First-principles data

ScGaAl2N4 (Cm), -3% uniaxial strain along [001]; PBEsol; a-axis length 11.78 angstrom; cell length b 3.248 angstrom; lattice constant c 5.415 angstrom; density ρ 4.065 g/cc; avg. NN distance r_NN 1.915 angstrom; shortest center-to-vertex distance in the Al coordination polyhedron 1.875 angstrom
TiNbZn4 (F-43m); r2SCAN; a-axis length 7.063 angstrom; density ρ 7.584 g/cc; avg. NN distance r_NN 2.640 angstrom
SnHfSSe3 (Cm); r2SCAN+D3(BJ); a-axis length 6.489 angstrom; cell length b 3.748 angstrom; lattice constant c 12.29 angstrom; density ρ 6.294 g/cc; avg. NN distance r_NN 2.647 angstrom; average distance from Hf to its 6 nearest neighbors 2.667 angstrom
KSrI3 (Cmcm), at 2 GPa; r2SCAN; a-axis length 4.607 angstrom; cell length b 14.77 angstrom; lattice constant c 11.73 angstrom; density ρ 4.223 g/cc; avg. NN distance r_NN 3.245 angstrom; shortest center-to-vertex distance in the Sr coordination polyhedron 3.176 angstrom
TiCuAl4 (Cmmm); r2SCAN; a-axis length 5.849 angstrom; cell length b 8.879 angstrom; lattice constant c 4.164 angstrom; density ρ 3.369 g/cc; avg. NN distance r_NN 2.562 angstrom
YNi2Ge2 (I4/mmm); r2SCAN; a-axis length 4.037 angstrom; lattice constant c 9.754 angstrom; density ρ 7.344 g/cc; avg. NN distance r_NN 2.494 angstrom [experiment: a = 4.043, c = 9.763 Å (CeAl2Ga2 type)]
TiAgF6 (P-1), +1% biaxial strain parallel to (001); r2SCAN; a-axis length 5.121 angstrom; cell length b 5.251 angstrom; lattice constant c 5.489 angstrom; density ρ 3.990 g/cc; avg. NN distance r_NN 1.899 angstrom; shortest center-to-vertex distance in the Ti coordination polyhedron 1.829 angstrom [experiment: TiAgF6 (P-1): a = 5.16, b = 5.161, c = 5.675 Å (powder, on the paper's own axes)]
Hf3ZrO8 (P2/m); HSE06; a-axis length 4.824 angstrom; cell length b 3.215 angstrom; lattice constant c 9.649 angstrom; density ρ 8.374 g/cc; avg. NN distance r_NN 2.080 angstrom; conventional unit-cell parameter β 90.07 deg
C15 NbCo2; r2SCAN; a-axis length 6.674 angstrom; density ρ 9.418 g/cc; avg. NN distance r_NN 2.495 angstrom; shortest center-to-vertex distance in the Nb coordination polyhedron 2.767 angstrom; longest Nb bond length in the first coordination shell 2.890 angstrom [experiment: a = 6.784 Å (X-ray powder diffraction)]
Mo3WN2 (Pmm2), +1% uniaxial strain along [001]; r2SCAN; a-axis length 2.865 angstrom; cell length b 4.184 angstrom; lattice constant c 6.024 angstrom; density ρ 11.49 g/cc; avg. NN distance r_NN 2.118 angstrom; shortest center-to-vertex distance in the N coordination polyhedron 2.108 angstrom
CuNbO3 (C2/m), -1% biaxial strain parallel to (001); HSE06; a-axis length 9.465 angstrom; cell length b 8.463 angstrom; lattice constant c 6.901 angstrom; density ρ 4.915 g/cc; avg. NN distance r_NN 1.838 angstrom; shortest center-to-vertex distance in the Nb coordination polyhedron 1.776 angstrom [experiment: CuNbO3 (C2/m): a = 9.499, b = 8.439, c = 6.768 Å (powder X-ray diffraction, on the paper's own axes)]
TaS (P63/mmc); r2SCAN; a-axis length 3.248 angstrom; lattice constant c 6.694 angstrom; density ρ 11.57 g/cc; avg. NN distance r_NN 2.513 angstrom; average distance from Ta to its 6 nearest neighbors 2.513 angstrom [experiment: TaS (phase not stated): density 9.2 g/cm³]
SrNiCu2 (R3m); r2SCAN; a-axis length 4.135 angstrom; lattice constant c 15.44 angstrom; density ρ 5.958 g/cc; avg. NN distance r_NN 2.520 angstrom
CuAlSTe (I212121); r2SCAN; a-axis length 5.676 angstrom; cell length b 5.689 angstrom; lattice constant c 11.20 angstrom; density ρ 4.594 g/cc; avg. NN distance r_NN 2.389 angstrom; average distance from S to its 4 nearest neighbors 2.334 angstrom
ZrNb2ReS8 (P3m1), -1.6% biaxial strain in the (0001) plane; rVV10; a-axis length 3.357 angstrom; lattice constant c 24.37 angstrom; density ρ 5.026 g/cc; avg. NN distance r_NN 2.493 angstrom; shortest center-to-vertex distance in the Re coordination polyhedron 2.432 angstrom; longest Re bond length in the first coordination shell 2.434 angstrom
BeS (P42/mnm), +1.5% biaxial strain parallel to (001); r2SCAN; a-axis length 6.001 angstrom; lattice constant c 3.437 angstrom; density ρ 2.204 g/cc; avg. NN distance r_NN 2.095 angstrom; shortest center-to-vertex distance in the S coordination polyhedron 2.095 angstrom; longest S bond length in the first coordination shell 2.156 angstrom [experiment: unstrained BeS (cubic, F-43m): density 2.36 g/cm³ (298 K)]
HfRh4Zn2Ga (P4/mmm); r2SCAN; a-axis length 4.292 angstrom; lattice constant c 6.165 angstrom; density ρ 11.56 g/cc; avg. NN distance r_NN 2.621 angstrom
K4SeTe (P4/mmm); r2SCAN; a-axis length 5.602 angstrom; lattice constant c 7.964 angstrom; density ρ 2.412 g/cc; avg. NN distance r_NN 3.400 angstrom
LaAsO3 (R3m); r2SCAN; a-axis length 6.464 angstrom; density ρ 4.340 g/cc; avg. NN distance r_NN 1.901 angstrom
BaV2PdO8 (P-3), -2% biaxial strain in the (11-20) plane; r2SCAN; a-axis length 5.087 angstrom; lattice constant c 7.267 angstrom; density ρ 4.753 g/cc; avg. NN distance r_NN 1.820 angstrom; shortest center-to-vertex distance in the V coordination polyhedron 1.651 angstrom; longest V bond length in the first coordination shell 1.736 angstrom
TaO (P4/nmm); r2SCAN; a-axis length 2.850 angstrom; lattice constant c 5.638 angstrom; density ρ 14.29 g/cc; avg. NN distance r_NN 2.186 angstrom; shortest center-to-vertex distance in the Ta coordination polyhedron 2.186 angstrom; longest Ta bond length in the first coordination shell 2.406 angstrom
TaIrRhZn (I-4m2), -0.75% uniaxial strain along [001]; r2SCAN; a-axis length 4.115 angstrom; lattice constant c 6.920 angstrom; density ρ 15.35 g/cc; avg. NN distance r_NN 2.688 angstrom; shortest center-to-vertex distance in the Rh coordination polyhedron 2.688 angstrom; longest Rh bond length in the first coordination shell 2.910 angstrom
AlAsO4 (I-4), +3% biaxial strain parallel to (001); HSE06; a-axis length 5.316 angstrom; lattice constant c 7.470 angstrom; density ρ 2.610 g/cc; avg. NN distance r_NN 1.687 angstrom; longest O bond length in the first coordination shell 1.747 angstrom; (001) out-of-plane strain -1.759 % [experiment: unstrained AlAsO4 (trigonal, P3121): density 3.25 g/cm³ (298 K)]
ZnSc2ZrN4 (I-4); HSE06; a-axis length 4.841 angstrom; lattice constant c 9.612 angstrom; density ρ 4.460 g/cc; avg. NN distance r_NN 2.079 angstrom